{"formula": "Sr2BiI", "sg": "R-3m", "case": "(11-20) surface, 7.3 Å film", "xc": "r2SCAN", "calculated minimum direct band gap [eV]": 0.649}
{"formula": "YSeO3F(001) slab", "sg": "P2_1/c", "case": "7.0 Å thin film", "xc": "HSE06", "calculated minimum direct band gap [eV]": 6.139}
{"formula": "CrCu2Se4", "sg": "I-42m", "xc": "HISS", "calculated minimum direct band gap [eV]": 1.204}
{"formula": "Cs2K2HgSb2", "sg": "R-3m", "case": "(11-20) surface, 15.2 Å film", "xc": "HISS", "calculated minimum direct band gap [eV]": 1.159}
{"formula": "Fr2Se3(110) slab", "sg": "Cmc2_1", "case": "19.5 Å thin film", "xc": "r2SCAN", "calculated minimum direct band gap [eV]": 1.220}
{"formula": "Mg2CdS3", "sg": "Fdd2", "xc": "r2SCAN", "calculated minimum direct band gap [eV]": 3.079}
{"formula": "AgLaCs2I6", "sg": "P-3m1", "xc": "PBEsol", "calculated minimum direct band gap [eV]": 2.404}
{"formula": "SnGe(0001) slab", "sg": "P6_3/mmc", "case": "hydrogen-terminated film, 21.2 Å thick", "xc": "HSE06", "calculated minimum direct band gap [eV]": 0.322}
{"formula": "ZrHgS2", "sg": "R-3m", "case": "(11-20) surface, 3.6 Å film", "xc": "GW (G0W0 from r2SCAN)", "calculated minimum direct band gap [eV]": 4.301}
{"formula": "Zn2Cd3S2Te3(100) slab", "sg": "Imm2", "case": "6.4 Å thin film", "xc": "r2SCAN+rVV10", "calculated minimum direct band gap [eV]": 1.313}
{"formula": "cadmium oxide", "case": "thin (110)-oriented layer, ≈11 Å thick, Cd → Zn substitution at the outermost Cd sites", "xc": "PBEsol", "calculated minimum direct band gap [eV]": 0.930}
{"formula": "TlAlPo2", "sg": "I4/mcm", "case": "(101) surface, 10.7 Å film", "xc": "HSE06", "calculated minimum direct band gap [eV]": 1.534}
{"formula": "HgP2", "sg": "P43212", "xc": "HSEsol", "calculated minimum direct band gap [eV]": 1.955}
{"formula": "SnY4Te4(010) slab", "sg": "C2/m", "case": "8.6 Å thin film", "xc": "PBEsol", "calculated minimum direct band gap [eV]": 0.327}
{"formula": "SnMg3Se4(100) slab", "sg": "I-42m", "case": "12.3 Å thin film", "xc": "HSE06", "calculated minimum direct band gap [eV]": 0.915}
{"formula": "ZnIn4P4S", "sg": "R3m", "case": "(11-20) surface, 6.2 Å film", "xc": "HSE12s", "calculated minimum direct band gap [eV]": 1.299}
{"formula": "InScTe3", "sg": "Cmc2_1", "case": "isolated sheet, layer number N = 1", "xc": "HSE06", "calculated minimum direct band gap [eV]": 1.441, "hole effective mass (harmonic mean over directions) [m_0]": 0.235}
{"formula": "Na4TlI5", "sg": "Immm", "xc": "HSE06", "calculated minimum direct band gap [eV]": 3.855}
{"formula": "GaLiSi2O6 clinopyroxene(001) slab", "sg": "C2/c", "case": "5.0 Å thin film", "xc": "HSE06", "calculated minimum direct band gap [eV]": 3.610}
{"formula": "CuAlSeTe", "sg": "Cc", "case": "(010) surface, 4.1 Å film", "xc": "WC", "calculated minimum direct band gap [eV]": 2.351}
{"formula": "BiSb2GaTe6", "sg": "Cm", "case": "isolated sheet, layer number N = 1", "xc": "HSE03", "calculated minimum direct band gap [eV]": 0.780}
{"formula": "SnGeO4(100) slab", "sg": "I4_1md", "case": "9.8 Å thin film", "xc": "HSE06", "calculated minimum direct band gap [eV]": 2.615}
{"formula": "zircon scandium vanadate(110) slab", "case": "4.8 Å thin film", "xc": "HISS", "calculated minimum direct band gap [eV]": 5.140, "lab value": "bulk ScVO4 (I41/amd): optical gap = 3.49 eV (77 K, lowest band of the luminescence excitation spectrum)"}
{"formula": "Sr4O3F2(010) slab", "sg": "C2/m", "case": "5.4 Å thin film", "xc": "HSEsol", "calculated minimum direct band gap [eV]": 2.570}